Computed values

With TM, we obtain for L12 CrPt₃ an average volume per atom of 14.5 A^3/atom. As measured, CrPt3 (Pm-3m) has a volume of 14.52 Å³/atom (diffraction). Calculations on Al4 C1 O4 in Cmc2₁, no. 36 with r2SCAN+D3(BJ)-ATM yield an average volume per atom of 12.3 A^3/atom. Experimentally, it has a volume of 12.46 Å³/atom (diffraction). With LDA, we obtain for MnIrCoGe in F-43m (at 3 GPa) an average volume per atom of 12.4 A^3/atom. With r²SCAN, we obtain for ordered GaP₀.₅Sb₀.₅ in R3m, no. 160 (biaxial ε∥ = +2.4%, (0001) plane) an average volume per atom of 25.3 A^3/atom. Calculations on Ca1 N1 O2 Ta1 in P4mm, no. 99 with SCAN yield an average volume per atom of 13.4 A^3/atom. With r2SCAN-L, we obtain for B2 CoFe in Pm-3m, no. 221 (biaxial ε∥ = +1.2%, (110) plane) an average volume per atom of 11.5 A^3/atom. As measured, unstrained CoFe (Pm-3m) has a volume of 11.66 Å³/atom (diffraction). Calculations on N4 Nb1 Zr3 in I4/mmm, no. 139 with HSE06 yield an average volume per atom of 11.5 A^3/atom. With PET-MAD-S 1.6 (machine-learned potential), we obtain for CaAuAs in P-6m2 an average volume per atom of 22.8 A^3/atom. With PBEsol, we obtain for ordered Sn₀.₁₂₅Ge₀.₆₂₅Si₀.₂₅ in Cmm2, no. 35 an average volume per atom of 23.4 A^3/atom. With vdW-DF-cx, we obtain for Ca1 O4 Y2 in Cmcm, no. 63 an average volume per atom of 14.0 A^3/atom. Calculations on B6 Hf1 V2 in P6/mmm, no. 191 with HSE06 yield an average volume per atom of 8.4 A^3/atom. With HSE06, we obtain for As2 B1 In4 P1 Sb2 in Cm, no. 8 an average volume per atom of 26.7 A^3/atom. Calculations on N3 Ta4 in I4/mmm, no. 139 (ε_[001] = +2.4%, uniaxial) with r²SCAN yield an average volume per atom of 11.9 A^3/atom. With r²SCAN, we obtain for Na2 O2 Sr1 in P-3m1, no. 164 an average volume per atom of 15.0 A^3/atom. With PET-OMAD-S (machine-learned potential), we obtain for Al2 In4 P1 Sb5 in P3m1, no. 156 an average volume per atom of 31.0 A^3/atom. Calculations on ordered AlAs₀.₂₅Sb₀.₇₅ in P3m1, no. 156 (ε_[0001] = -1.5%, uniaxial) with r²SCAN yield an average volume per atom of 27.6 A^3/atom. Calculations on Hf3 N2 S2 Sc1 in P3m1, no. 156 with r2SCAN+SOC yield an average volume per atom of 14.3 A^3/atom. With LDA, we obtain for Cs2CdSeS in Ima2 an average volume per atom of 33.8 A^3/atom. With r²SCAN, we obtain for Be1 Se2 Te3 Zn4 in Cm, no. 8 (at 2 GPa) an average volume per atom of 24.1 A^3/atom. With LDA, we obtain for Pd3Cu in I4/mmm an average volume per atom of 13.5 A^3/atom. Calculations on Au1 Ca1 P1 in Amm2, no. 38 with PBEsol yield an average volume per atom of 20.5 A^3/atom. Experiment gives Au1 Ca1 P1 (P63/mmc) a volume of 20.47 Å³/atom (diffraction). Calculations on CaPt2Ge2 in I4/mmm with r2SCAN+SOC yield an average volume per atom of 18.9 A^3/atom. With PET-OMat-S (machine-learned potential), we obtain for Er1 P2 Ti2 Zr1 in I4mm, no. 107 an average volume per atom of 17.4 A^3/atom. With LAK, we obtain for Ca1 Cu1 F1 Te1 in P4/nmm, no. 129 (biaxial ε∥ = +0.75%, (001) plane) an average volume per atom of 19.7 A^3/atom. Calculations on ordered Mg₀.₂Cd₀.₈S in I-4, no. 82 with PBEsol yield an average volume per atom of 24.2 A^3/atom. With r²SCAN, we obtain for Al1 Ba2 Te4 in P2₁/m, no. 11 an average volume per atom of 37.5 A^3/atom. With HSE06, we obtain for Ca1 La1 Pd1 in Cmcm, no. 63 an average volume per atom of 32.2 A^3/atom. With r²SCAN, we obtain for Pd1 Sn2 in Fm-3m, no. 225 (ε_[001] = +1.5%, uniaxial) an average volume per atom of 22.7 A^3/atom. In the lab, unstrained Pd1 Sn2 (I41/acd) shows a volume of 21.37 Å³/atom (diffraction). With BEEF-vdW, we obtain for Ge1 O1 Pb3 in Imma, no. 74 an average volume per atom of 25.7 A^3/atom. With MS2, we obtain for Be5Pt in F-43m (-3.6% biaxial strain in the (001) plane) an average volume per atom of 8.3 A^3/atom. Calculations on CaF2-type PtAl₂ with r2SCAN+rVV10 yield an average volume per atom of 17.0 A^3/atom. As measured, it has a volume of 17.20 Å³/atom (diffraction). Calculations on ordered Si₀.₅Sn₀.₅ in P6₃mc, no. 186 with LAK yield an average volume per atom of 28.4 A^3/atom.